DFT results

trigonal Mg₃STe₂ in P3m1 was studied in PET-OMAD-S (machine-learned potential) (remark: without LO-TO splitting), where its top optical phonon equals 363 cm-1.
Within GLLB-SC, trigonal ordered NaTaSe₁.₅S₀.₅ in P3m1 (under biaxial strain of -2% in the (0001) plane) is found to have a mean electron mass of 0.50 m_e.
Within SevenNet-0 (machine-learned potential), ilmenite-type NiTiO₃ is found to have a volume of 10.4 Å³/atom. In experiments on it, the volume is 10.08 Å³/atom (diffraction).
Within r²SCAN, rhombohedral TiZr₆Bi in R3̄ is found to have a density of states within about 0.4 eV of the Fermi level of 1.418 states/eV per atom.
Within r²SCAN, rhombohedral GaAl₄N₂P₃ in R3m is found to have a density of 3.039 g/cm³, a mean distance to the nearest neighbour of 2.101 Å, a lattice constant a of 3.576 Å, a lattice constant c of 44.18 Å and a mean distance from the P site to its 4 nearest neighbours of 2.290 Å.
Within rVV10, CS2 in Pbcn (at 6 GPa) (remark: doubtful) is found to have a hole mass (harmonic mean over directions) of 0.556 m_e.
Ta2Se3 in P21/m (-1.5% biaxial strain in the (001) plane) was studied in HISS, where its calculated band gap equals 0.00 eV.
orthorhombic MnPt₄CoNi₃ in Imm2 (under biaxial strain of +1% in the (001) plane) was studied in HSE, where its net moment equals 1.14 μB/atom.
orthorhombic Rb₂PdF₃I in Amm2 was studied in GGA-PBEsol, where its calculated smallest direct gap equals 0.636 eV.
Within r²SCAN, tetragonal Fe₂PtNi₃ in P4/mmm is found to have a calculated band gap of 0.00 eV.
monoclinic Hf₂IrSi₂ in C2/m (at a pressure of 4 GPa) was studied in r²SCAN, where its longest distance from Hf to its first shell of neighbours equals 3.416 Å and its change in volume equals -1.950 %.
Na4CaBi2 in R-3m was studied in PET-MAD-S 1.6 (machine-learned potential) (remark: without LO-TO splitting), where its top optical phonon equals 206 cm-1.
Within r²SCAN, orthorhombic Ca₂Co₂SiN in Immm (under biaxial strain of -1.5% in the (010) plane) is found to have a lattice constant a of 3.675 Å, a lattice constant b of 6.062 Å, a lattice constant c of 8.668 Å, a density of 4.129 g/cm³, a mean distance to the nearest neighbour of 2.070 Å and a shortest distance from Si to its first shell of neighbours of 2.239 Å.
Within r²SCAN, monoclinic TaNb₂Mo₃ in P2/m (under biaxial strain of -1.5% in the (001) plane) is found to have a calculated band gap of 0.00 eV.
monoclinic ordered Zr₀.₅Ti₀.₅Te₂ in P2/m (ε_[001] = -1%, uniaxial) was studied in rev-vdW-DF2 (remark: doubtful), where its density of states within about 0.2 eV of the Fermi level equals 0.372 states/eV per atom.
BiSbTe3 in C2/m was studied in GGA-PBEsol, where its volume equals 32.2 Å³/atom.
orthorhombic Mn₃NP in Cmcm (FM) was studied in DFT-LDA, where its density of states within about 0.4 eV of the Fermi level equals 0.865 states/eV per atom, its spin polarisation near the Fermi level equals -27.91 % and its largest spin moment on one atom equals 2.122 μB.
hexagonal MnFe₆Ge₆ in P6/mmm was studied in GGA-PBEsol, where its volume equals 12.9 Å³/atom.
In5AlP4Sb2 in Cm (-1% uniaxial strain along [010]) was studied in HSE, where its calculated smallest direct gap equals 0.403 eV.
ZnSnAsP in I212121 (+3.6% uniaxial strain along [100], other dimensions held) was studied in HSE, where its mean electron mass equals 0.06 m_e.
C2H6Mg in P21/c was studied in DD-RSH-CAM, where its calculated smallest direct gap equals 6.526 eV.
Within MACE-MPA-0 (machine-learned potential), Si2CGe in Cmm2 (+3% uniaxial strain along [001]) is found to have a volume of 15.4 Å³/atom.
rhombohedral CaPd₄O₈ in R3̄m (under biaxial strain of +1.5% in the (0001) plane) was studied in r²SCAN (remark: doubtful: the average over energy may be far from the value at the Fermi level itself, and can even change the other way), where its density of states within about 0.4 eV of the Fermi level equals 0.726 states/eV per atom.
Within GAM, CuCd2ScTe4 in I-42m is found to have an elastic Debye temperature of 159.3 K.
monoclinic La₄PdIrSn₈ in Cm was studied in PET-OMat-S (machine-learned potential), where its lowest optical phonon at the zone centre (negative if imaginary) equals 26.35 cm⁻¹.
B11 TiAu (ε_[001] = -0.8%, uniaxial) was studied in HSE, where its calculated band gap equals 0.00 eV.
orthorhombic ordered Ba₀.₂₅Sr₀.₅Ca₀.₂₅S in Cmmm was studied in PBEsol+D3, where its volume equals 26.4 Å³/atom.
Within MACE-MPA-0 (machine-learned potential), hexagonal Ni₃Sb in P6₃/mmc is found to have a shear modulus (Hill average) of 55.46 GPa, a Young's modulus (Hill average) of 148.8 GPa, an elastic constant C11 of 241.4 GPa, an elastic constant C12 of 113.7 GPa, an elastic constant C13 of 116.2 GPa and an elastic constant C33 of 236.8 GPa.
monoclinic Mg₃SnPb₂As₃Sb₃ in Cm was studied in GGA-PBEsol, where its shear modulus (Hill average) equals 12.04 GPa, its Young's modulus (Hill average) equals 32.57 GPa, its Poisson's ratio (Hill average) equals 0.352, its longitudinal speed of sound in a polycrystal equals 3.159 km/s, its transverse speed of sound in a polycrystal equals 1.508 km/s and its elastic Debye temperature equals 160.3 K.
Within SevenNet-l3i5 (machine-learned potential), trigonal Y₂Pt₄In₃ in P3̄m1 (remark: doubtful: it relaxed to a cell whose proportions differ from the given one's by over 8%; without LO-TO splitting) is found to have a top optical phonon of 170 cm-1.
Within SCAN, MgGeP2 in I-42d (+2% biaxial strain in the (001) plane) is found to have a mean electron mass of 0.36 m_e.
Within rVV10, trigonal V₄TiSSe₉ in P3m1 is found to have a net moment of 0.22 μB/atom.